Calculated properties

1. InAlZnO<sub>4</sub> (No. 160): PBEsol ρ 5.750 g/cm^3, mean nearest-neighbour distance 1.946 Å, unit-cell parameter a 3.254 Å, unit cell dimension c 25.62 Å, mean distance between the aluminum site and the 5 closest atoms 1.881 Å
2. Y<sub>2</sub>HfZrO<sub>7</sub> (No. 8): PBE ρ 6.128 g/cm^3, mean nearest-neighbour distance 2.068 Å, unit-cell parameter a 26.80 Å, lattice parameter b 3.837 Å, unit cell dimension c 5.916 Å, angle between the a and c axes of the conventional cell 94.25 degrees
3. SnPbS<sub>4</sub> (No. 82): PBEsol ρ 4.593 g/cm^3, mean nearest-neighbour distance 2.426 Å, unit-cell parameter a 5.545 Å, unit cell dimension c 10.68 Å, mean distance between the lead site and the 4 closest atoms 2.513 Å
4. TaSiC<sub>2</sub> (No. 186), P3m1 site ordering, fraction of unlike pairs = 50%: PBEsol ρ 7.946 g/cm^3, mean nearest-neighbour distance 1.956 Å
5. Ir<sub>2</sub>ZnC<sub>2</sub> (No. 139): PBE ρ 13.02 g/cm^3, mean nearest-neighbour distance 2.202 Å, unit-cell parameter a 3.323 Å, unit cell dimension c 10.95 Å, mean distance between the carbon site and the 8 closest atoms 2.200 Å
6. lanthanum bismuth scandium oxide LaBiSc2O6 (P4/mmm): PBE ρ 6.540 g/cm^3, mean nearest-neighbour distance 2.204 Å, unit-cell parameter a 4.077 Å, unit cell dimension c 8.155 Å, mean distance between the scandium site and the 6 closest atoms 2.039 Å
7. ordered InCl<sub>0.5</sub>Br<sub>0.5</sub> (No. 123): PBE ρ 4.727 g/cm^3, mean nearest-neighbour distance 3.379 Å, unit-cell parameter a 3.931 Å, unit cell dimension c 7.843 Å, mean distance between the indium site and the 14 closest atoms 3.627 Å
8. Cs2PbSnCl6 (P4/m): PBEsol ρ 3.969 g/cm^3, mean nearest-neighbour distance 2.935 Å, unit-cell parameter a 7.725 Å, unit cell dimension c 5.640 Å, mean distance between the chlorine site and the 2 closest atoms 2.807 Å
9. ordered GaSe<sub>0.75</sub>S<sub>0.25</sub> (No. 156): r2SCAN+D3(BJ) (remark: doubtful) ρ 4.793 g/cm^3
10. K<sub>3</sub>RbSeTe<sub>4</sub> (No. 160): PBE ρ 3.343 g/cm^3, mean nearest-neighbour distance 3.088 Å, unit-cell parameter a 10.41 Å, unit cell dimension c 12.56 Å, mean distance between the Te site and its first-shell neighbors 2.785 Å
11. rock-salt PbTe (Fm-3m), -1.5% biaxial strain in the (110) plane: PBE ρ 8.027 g/cm^3, mean nearest-neighbour distance 3.232 Å, minimum distance from Te to its nearest neighbors 3.232 Å, maximum first-shell Te–neighbour separation r<sub>max</sub> 3.274 Å, lattice strain perpendicular to the (110) planes 1.027 % [experimental value: unstrained PbTe (cubic, Fm-3m): density = 8242 kg/m³ (300 K)]
12. langasite-type Ba<sub>3</sub>Ga<sub>3</sub>Si<sub>2</sub>TaO<sub>14</sub>: PBEsol ρ 5.541 g/cm^3, mean nearest-neighbour distance 1.857 Å, unit-cell parameter a 8.506 Å, unit cell dimension c 5.176 Å, mean distance between the tantalum site and the 6 closest atoms 1.982 Å [experimental value: a = 8.515, c = 5.192 Å (298 K, diffraction)]